DFT results

| formula | space group | system | experiment | theory | cell volume per atom [Å3/atom] |
|---|---|---|---|---|---|
| L12 Pt3Ag | Pm-3m | +1% uniaxial strain along [110] | unstrained Pt3Ag (Pm-3m): volume 14.83 Å³/atom (diffraction) | r²SCAN | 16 |
| Ag4YBa | C2/m | - | - | r²SCAN | 26 |
| InScCs2I4Br2 | P-1 | - | - | DFT-LDA | 39 |
| AlPt5Hf | P4/mmm | - | - | DFT-LDA | 16 |
| HfSiO4 | I41/amd | +0.5% uniaxial strain along [001] | unstrained HfSiO4 (I41/amd): volume 10.73 Å³/atom (diffraction) | B3PW91 | 11 |
| GaAl2N3 | Imm2 | - | - | MACE-MPA-0 (machine-learned potential) | 11 |
| MgCdZn2Te2S2 | P2 | - | - | WC | 26 |
| YSc2Al6 | P6/mmm | - | - | MS-B86bl | 20 |